## Ti3Mo5C3 (P4/mmm, no. 123)
r²SCAN results
ΔHf: -0.46 eV atom⁻¹

## cubic cesium fluoride (100)/tetragonal Ba2ZrO4(001)
r²SCAN+rVV10 results
interfacial work of separation: 0.800 J m⁻²
shortest film–substrate distance: 2.72 Å
dipole potential step across the interface: -0.749 eV

## interface of Ga0.5In0.5As with In0.1875Al0.0625Ga0.75As0.75Sb0.25, coherently strained to (001)-oriented InP
HSE06 + spin-orbit coupling results
CBO (In0.1875Al0.0625Ga0.75As0.75Sb0.25 − Ga0.5In0.5As): 0.224 eV
VBO (Ga0.5In0.5As − In0.1875Al0.0625Ga0.75As0.75Sb0.25): -0.234 eV
calculated band gap of Ga0.5In0.5As: 0.652 eV
calculated band gap of In0.1875Al0.0625Ga0.75As0.75Sb0.25: 0.641 eV

## wurtzite-structured beryllium oxide (11−20) covered by tungsten(110)
r²SCAN+rVV10 results
interfacial distance: 2.20 Å

## (211) Hf10NiSnSb4 surface (I422, no. 97), non-spin-polarized
r²SCAN results
surface energy per unit area: 1.65 J m⁻²

## Pt2InSn (P-6m2, no. 187)
r²SCAN results
bulk modulus K: 139 GPa

## cubic Nb3Al2C(110)/tetragonal manganese(II) fluoride (110)
r²SCAN+rVV10 results
shortest film–substrate distance: 1.81 Å
dipole potential step across the interface: -0.175 eV

## rhombohedral lithium niobate (11-20)/rhombohedral zinc hexafluorostannate (11-20) heterojunction
r²SCAN+rVV10 with HSE06 band edges results
VBO (LiNbO3 − ZnSnF6): 1.57 eV
CBO (LiNbO3 − ZnSnF6): 0.285 eV

## titanium disilicide (021) (Cmcm)/cubic SiGe(110)
r²SCAN+rVV10 results
remark: this method failed a lab check: work of separation
interfacial work of separation: 2.02 J m⁻²

## Fm-3m Li2O(111) on P63/mmc LiNbO2(0001)
r²SCAN+rVV10 with HSE06 band edges results
VBO (Li2O − LiNbO2): -2.50 eV
CBO (Li2O − LiNbO2): 1.80 eV

## interface of germanium with Sn0.125Ge0.875, coherently strained to (001)-oriented Ge
HSE06 + spin-orbit coupling results
calculated band gap of Ge: 0.716 eV

## orthorhombic scandium aluminate (100)/tetragonal barium titanate (110)
r²SCAN+rVV10 results
interfacial work of separation: 1.66 J m⁻²
shortest film–substrate distance: 1.88 Å

## interface of Ga0.8125In0.1875Sb with Al0.25Ga0.75As0.375Sb0.625, coherently strained to (001)-oriented AlAs0.25Sb0.75
HSE06 + spin-orbit coupling results
CBO (Al0.25Ga0.75As0.375Sb0.625 − Ga0.8125In0.1875Sb): -0.0719 eV
VBO (Ga0.8125In0.1875Sb − Al0.25Ga0.75As0.375Sb0.625): 0.356 eV
calculated band gap of Ga0.8125In0.1875Sb: 0.468 eV
calculated band gap of Al0.25Ga0.75As0.375Sb0.625: 0.752 eV

## R-3m KLaO2(10-14) on P4/nmm SnO(001)
r²SCAN+rVV10 with HSE06 band edges results
VBO (KLaO2 − SnO): -0.817 eV
CBO (KLaO2 − SnO): 4.07 eV

## interface between barium and gallium phosphide (110)
r²SCAN with HSE06 band edges results
remark: this method failed a lab check: a barrier's change between two contacts on one III–V crystal; this method failed a lab check: a barrier's change between two nitrides or other such compounds on Si or Ge
ΦBn: 1.06 eV
ΦBp: 1.17 eV

## Fe5Co4Al (P4/mmm, no. 123), compare: mixture
DFT-LDA results
volume V calculated within the local density approximation (LDA): 10.67 Å³/atom
formation energy in the local density approximation: 0.007 eV atom⁻¹
maximum atomic moment m_max within the LDA: 2.59 μ_B

## Hg0.6875Zn0.1875Cd0.125S0.0625Te0.9375/Hg0.375Cd0.625S0.3125Te0.6875 on CdTe(110)
HSE06 + spin-orbit coupling results
CBO (Hg0.375Cd0.625S0.3125Te0.6875 − Hg0.6875Zn0.1875Cd0.125S0.0625Te0.9375): 0.0507 eV
VBO (Hg0.6875Zn0.1875Cd0.125S0.0625Te0.9375 − Hg0.375Cd0.625S0.3125Te0.6875): 0.231 eV
calculated band gap of Hg0.6875Zn0.1875Cd0.125S0.0625Te0.9375: 0.0647 eV
calculated band gap of Hg0.375Cd0.625S0.3125Te0.6875: 0.347 eV

## bilayer with PtTeS on top of platinum disulfide
HSE06 with r²SCAN's spin-orbit shift results
calculated band gap of PtS2: 2.62 eV
calculated band gap of PtTeS: 1.23 eV

## cubic lithium telluride (110)/CsCl-type thallium chloride (110)
r²SCAN+rVV10 results
interfacial work of separation: 0.485 J m⁻²
shortest film–substrate distance: 2.35 Å
dipole potential step across the interface: 0.964 eV

## Fm-3m PbSe(100) on P63/mmc MoTe2(0001)
r²SCAN+rVV10 results
interfacial work of separation: 0.409 J m⁻²
shortest film–substrate distance: 3.75 Å
dipole potential step across the interface: -0.0796 eV

## eta-Ti4Fe2O
r²SCAN results
volume: 12.9 Å³/atom
lab value: volume 12.82 Å³/atom (diffraction)

## cubic strontium fluoride (110)/tetragonal cadmium germanium arsenide (110)
r²SCAN+rVV10 results
interfacial work of separation: 0.605 J m⁻²
shortest film–substrate distance: 1.91 Å
dipole potential step across the interface: -2.14 eV

## Fm-3m CaS(100) on P-43m Cu3TaS4(100)
r²SCAN+rVV10 results
shortest film–substrate distance: 2.18 Å

## antifluorite sodium telluride (111)/tetragonal rubidium azide (001) heterojunction
r²SCAN+rVV10 with HSE06 band edges results
VBO (Na2Te − RbN3): 1.33 eV
CBO (Na2Te − RbN3): -1.50 eV